| compound | space group | system | method | remark | highest zone-center phonon [cm⁻¹] | experimental value |
|---|---|---|---|---|---|---|
| PbGe₃Si | Imm2 | uniaxial strain ∥ [010]: +3%, transverse dimensions constant | PBEsol | without LO-TO splitting | 408 | - |
| Ti₂Nb₂CN₃ | P4mm | - | PET-OMAD-S (machine-learned potential) | without LO-TO splitting | 631 | - |
| BeCdSn2As4 | I-4 | - | PBEsol | without LO-TO splitting | 489 | - |
| Ga2BAs3 | P3m1 | - | PET-OMAD-S (machine-learned potential) | without LO-TO splitting | 621 | - |
| cubic Laves phase NbCr₂ | - | (001)-plane biaxial strain: +1.5%, cell clamped out of plane | r2SCAN | without LO-TO splitting | 385 | - |
| SbI3Br2Cl6 | P-1 | at 4.5 GPa | HSE06+D3(BJ) | without LO-TO splitting | 398 | - |
| lithium niobite (LiNbO₂) | - | under biaxial strain of +2% in the (101̄0) plane | PBEsol | without LO-TO splitting | 688 | - |
| Bi₂OS₂ | P4/nmm | under biaxial strain of +1% in the (001) plane | HSE06+D3 | without LO-TO splitting | 490 | - |
| TiMoN | P4/nmm | on the lattice of HfMoN | SG4 | without LO-TO splitting | 556 | - |
| Ti₃NbPd₂ | P4/mmm | - | PET-OMat-S (machine-learned potential) | without LO-TO splitting | 266 | - |
| CuTlGeS₄ | I4̄ | - | r2SCAN | without LO-TO splitting | 380 | - |
| isoferroplatinum (FePt₃) | - | uniaxially strained by -1.5% along [110] | r2SCAN | not the ground state; without LO-TO splitting | 196 | - |
| Cs2LiInCl6 | P-3m1 | +1.5% uniaxial strain along [1-100] | PET-OMat-S (machine-learned potential) | without LO-TO splitting | 310 | unstrained Cs2LiInCl6 (R-3m): highest zone-centre phonon = 321 cm⁻¹ (powder, Raman) |
| Sn2Si3Ge3 | Pm | -1% uniaxial strain along [001] | PBEsol | without LO-TO splitting | 387 | - |
| InAl₂B₂As₅ | R3m | +1.12% shear deformation between [112̄0] and [0001] | PET-OMat-S (machine-learned potential) | without LO-TO splitting | 613 | - |
| Au8SeF6 | R-3 | - | PBEsol | without LO-TO splitting | 298 | - |
| Mg₄CuGa | I422 | under biaxial strain of +1.5% in the (100) plane | PET-MAD-S 1.6 (machine-learned potential) | without LO-TO splitting | 268 | - |
| Cu₂ScAlSe₄ | I4̄2m | under biaxial strain of +1.5% in the (001) plane | r2SCAN | without LO-TO splitting | 344 | - |
| InGaSTe2 | Cc | -1.5% biaxial strain in the (001) plane | PBEsol | without LO-TO splitting | 361 | - |
| LuZr₃In₂ | P3̄m1 | - | HSEsol | without LO-TO splitting | 202 | - |
| Hf₂B | R3m | - | SevenNet-l3i5 (machine-learned potential) | without LO-TO splitting | 716 | - |
| BeCd₃S₄ | I4̄2m | cell parameters taken from BeCd₃Se₄ | PBEsol | without LO-TO splitting | 381 | - |
| VSn₃Se₈ | P2/m | - | rVV10 | without LO-TO splitting | 227 | - |
| Sr₂ZnSe₂F₂ | P4̄m2 | - | SevenNet-l3i5 (machine-learned potential) | without LO-TO splitting | 291 | - |